Simulation summary

crystal; symmetry; method; remark; ΔHf [eV/atom]; measured
beta-sodium disulfide; P63/mmc; LAK; -; -1.08; formation enthalpy = -398 kJ/mol for Na2S2 (powder, 298.15 K, experimental value quoted from the National Bureau of Standards tables)
ordered Mg0.25Zn0.75ZrBi; I4mm; HSE; -; -0.38; -
Mo3SnS6Se2; P3m1; HSE06+D3(BJ); -; -0.72; -
BeCdSnSiP4; I-4; r²SCAN; -; -0.24; -
aluminium sulphide (Al2S3); Cc; r²SCAN; -; -1.27; Al2S3 (P61): formation enthalpy = -172.9 kcal/mol (298 K, combustion microbomb calorimetry)
CaPdSb2O6; R3; GGA-PBEsol; -; -1.34; -
Y2InO; R-3m; r²SCAN; -; -1.78; -
SrMgSSe; R3m; DFT-LDA; doubtful: it includes the strain energy of another functional's geometry; -1.76; -
Sr2IrCoSi2; P-4m2; r2SCAN+rVV10; -; -0.61; -
NaAgPtBr6; P312; HSE; -; -0.73; -
Mg4CuGa; I422; DFT-LDA; -; -0.11; -
C15 Laves phase BaPd2; Fd-3m; PET-OMAD-S (machine-learned potential); -; -0.57; -
InAl2; I4/mmm; GGA-PBEsol; -; 0.11; -
MgB2GeN4; I-42m; RPA@r2SCAN; -; -0.55; -
PbCdSnTe3; P3m1; HSE; -; -0.37; -
xenotime yttrium orthophosphate; I41/amd; DFT-LDA; -; -3.44; -
Ga3PAs2; Pmm2; DFT-LDA; doubtful: it includes the strain energy of another functional's geometry; -0.35; -
Cs4AgAuPAs; Cm; r²SCAN; -; -0.53; -
Cs2SrMgI2Br4; I4/mmm; HSE; doubtful: it includes the strain energy of another functional's geometry; -1.90; -
ZnCdOS; Cc; MACE-MPA-0+D3(BJ) (machine-learned potential); -; -1.04; -
LaHgHfAs3; P21/m; optB88-vdW; -; -0.84; -
Na2YScSe4; P2/m; MACE-MPA-0 (machine-learned potential); -; -1.65; -
ordered Cd0.5Zn0.5Te; I-42d; TM; -; -0.34; -
InSbSnS; R3m; AM05; doubtful: it includes the strain energy of another functional's geometry; -0.17; -
KAlS2; P-4m2; r²SCAN; -; -1.33; -
YCuSn; P63mc; r2SCAN-L; -; -0.63; -
ordered Mg0.8Zn0.2O; R3m; vdW-DF-cx; doubtful: it includes the strain energy of another functional's geometry; -2.51; -
CaGeIn4O8; R3m; r²SCAN; -; -1.89; -
Rb2NaInF6; I4/m; r²SCAN; doubtful; -3.02; -
VIr; Cmcm; r²SCAN; -; -0.59; -
MgCdZn2S4; Cm; optB88-vdW; -; -1.06; -
ZnPbP2; I-42d; WC; -; 0.05; -